NbCoSi in F-43m, (111)-oriented surface, no spin; r²SCAN (remark: may be polar); surface energy 2.58 J/m2
PbHf(BO<sub>3</sub>)<sub>2</sub> in R-3; r²SCAN; calculated least direct gap 4.86 eV
Cu<sub>3</sub>Ge<sub>2</sub>Nb<sub>2</sub>O<sub>12</sub> in Pn-3, (100)-oriented surface; r2SCAN+U; surface energy 1.35 J/m2
MnFeCo in P21/m, (102) surface; r²SCAN; surface energy 2.13 J/m2
YHfTaO6 in P212121, (201) surface, against: GaAs; band alignment (HSE06, as a correction to r2SCAN) (remark: about 0.8 eV more on a face of like energy); barrier for holes from GaAs by HSE06 2.13 eV
BaNb<sub>2</sub>O<sub>4</sub> in Pbcm, gap: HSE06, wavelength: 589, thickness: 500; an independent-particle absorption spectrum (r2SCAN, shifted to HSE06's gap); calculated height of the onset of absorption above the band gap 0.13 eV; refractive index at 589 nm 2.97; birefringence at 589 nm 1.101
KZr<sub>5</sub>Se<sub>6</sub> in P-6m2; r²SCAN (remark: the magnetic order is undecided); net magnetic moment 0.00 μB/atom
BaHgO2 in P63/mcm, (21-30) surface; r2SCAN+rVV10; surface energy 0.57 J/m2
MnP-type ZrTe in Pnma; r²SCAN; shear modulus 49 GPa; Young's modulus 125 GPa
HfZrTiN<sub>3</sub> in P3<sub>1</sub>12; r²SCAN; shear modulus 167 GPa; Young's modulus 409 GPa
Rb2BaTa2O7 in I4/mmm; r²SCAN; density 7.03 g/cm³; energy above competing phases -43 meV/atom; cohesive energy 6.25 eV/atom
NbMo<sub>2</sub>O<sub>6</sub> in P4<sub>2</sub>/mnm, (110)-oriented surface; r²SCAN; surface energy 1.23 J/m2
Ca<sub>3</sub>HfP<sub>2</sub>Se<sub>2</sub> in R-3m, (01-18)-oriented surface, slab: large; the study of adsorption in HSE06+D4 (starting from r2SCAN+rVV10's structures); adsorption energy of H2O by HSE06+D4 -0.83 eV
Zr<sub>5</sub>Ni<sub>6</sub>Sn<sub>5</sub> in I-4m2, (101)-oriented surface, no spin; r²SCAN; surface energy 1.89 J/m2
Y<sub>13</sub>C<sub>62</sub> in P-1; GGA-PBEsol; net magnetic moment 0.00 μB/atom
HgSi<sub>2</sub>O<sub>4</sub> in R-3m; HSE; formation energy -2.47 eV/atom
ZnInAsSe in Pmn2<sub>1</sub>; the study of doping limits (r2SCAN, against HSE06's band edges); p-type doping limit above the valence-band top -0.07 eV; n-type doping limit below the conduction-band bottom -0.26 eV
ordered Li<sub>4</sub>Sr<sub>1.5</sub>Ca<sub>1.5</sub>Si<sub>2</sub>N<sub>6</sub> in P2; an estimate of Ce³⁺'s light (PBEsol ΔSCF and a learned potential's force constants, scaled to measurement); estimated energy of Ce³⁺'s 5d-4f emission 2.15 eV
Ti6C5O in P4/mmm; GGA-PBEsol; shear modulus 193 GPa; Young's modulus 466 GPa
W<sub>2</sub>TeI<sub>2</sub> in Cmcm; optB86b-vdW; density 8.29 g/cm³; energy above competing phases 86 meV/atom
B<sub>8</sub>SbAs<sub>5</sub>P<sub>2</sub> in Pm, (021)-oriented surface; r²SCAN; surface energy 1.25 J/m2
CsLaCu<sub>2</sub>OI<sub>4</sub> in P2/m; GGA-PBEsol; volume 31.7 Å³/atom
paraelectric SbSI; r2SCAN+rVV10; volume 30.1 Å³/atom; vs experiment: volume 29.49 Å³/atom (diffraction)
ordered In<sub>0.75</sub>Ga<sub>0.25</sub>Sb in P-43m, (100)-oriented surface; the study of adsorption in HSE06 (starting from r2SCAN+rVV10's structures); adsorption energy of O by HSE06 1.08 eV; adsorption energy of S by HSE06 -0.04 eV; adsorption energy of O less that of S by HSE06 1.12 eV